First-principles data

Compound & Space group & Case & measured & Theory & Remark & Result \\
\hline
CoTiF6 & Fm-3m & -4.5% biaxial strain in the (001) plane & - & PBEsol & not the ground state & D(E) averaged from about 0.2 eV below to about 0.2 eV above E$_F$ 0.693 states/eV per atom; degree of spin polarisation around E$_F$ -100 %; maximum site-projected spin moment 2.507 μ_B; ΔE vs. the undeformed cell 53.29 meV/atom; average in-plane stress (tensile positive) -15.38 GPa \\
alpha-cristobalite silica & - & +2% [110] uniaxial strain, lateral dimensions fixed & - & PBE & - & mean distance to the closest neighbouring atom 1.635 Å; shortest bond length from Si to its first coordination sphere 1.635 Å; d$_{max}$ from Si to its first coordination shell 1.636 Å \\
IrCu$_2$ & #139 & - & - & PBEsol & - & V/N 12 Å³ per atom \\
Cd3SeTe2 & C222 & - & - & LDA & - & V/N 28 Å³ per atom \\
β-gallium(II) sulfide & - & under biaxial strain of +3% in the (0001) plane & - & LDA & - & minimum optical phonon frequency ω$_{min}$ at the Γ point (imaginary modes negative) 20.96 cm-1 \\
HfSnO$_4$ & #65 & - & - & PBEsol & - & theoretical density 8.085 g/cm3; mean distance to the closest neighbouring atom 2.075 Å; a-axis length 6.780 Å; b-axis lattice constant 6.835 Å; cell length c 3.202 Å; minimum pair distance r$_{min}$ around Sn sites 2.071 Å \\
In4PAs3 & P3m1 & - & - & GFN1-xTB (tight binding) & - & bulk modulus B$_0$ 56 GPa \\
K$_2$NiO$_2$ & #139 & (001) in-plane biaxial strain of -3.6%, no out-of-plane cell relaxation & - & PW91 & - & minimum optical phonon frequency ω$_{min}$ at the Γ point (imaginary modes negative) 87.53 cm-1 \\
dicobalt phosphide (Co$_2$P) & #225 & - & Co2P (Pnma): volume = 10.92 Å³/atom (diffraction) & PET-OMat-S (machine-learned potential) & - & V/N 11 Å³ per atom \\
Ga$_2$SeTe$_2$ & - & two-dimensional structure & - & PBE & - & D(E) averaged from about 0.2 eV below to about 0.2 eV above E$_F$ 0.382 states/eV per atom \\
AuSi$_4$ & #68 & - & - & PBEsol & without LO-TO splitting & maximum zone-center phonon frequency (no LO-TO splitting) 364 cm-1 \\
Zr2Rh & I4/mcm & -0.75% biaxial strain in the (001) plane & - & PET-OMat-S (machine-learned potential) & without LO-TO splitting & maximum zone-center phonon frequency (no LO-TO splitting) 206 cm-1 \\
α-lithium oxide & - & under biaxial strain of +3.6% in the (110) plane & - & r2SCAN & doubtful & minimum optical phonon frequency ω$_{min}$ at the Γ point (imaginary modes negative) 401.7 cm-1 \\
PbGe & #216 & - & - & LDA & - & V/N 29 Å³ per atom \\
indium monotelluride (InTe) & #216 & - & InTe (I4/mcm): formation enthalpy = -17.2 kcal/mol (298 K) & PBEsol & - & heat of formation 0.0 eV atom⁻¹ \\
HfSSe & P3m1 & +3% biaxial strain in the (0001) plane & - & PBE+D3(BJ) & - & a-axis length 3.770 Å; cell length c 5.835 Å; theoretical density 6.695 g/cm3; mean distance to the closest neighbouring atom 2.606 Å; shortest bond length from Hf to its first coordination sphere 2.562 Å; d$_{max}$ from Hf to its first coordination shell 2.695 Å \\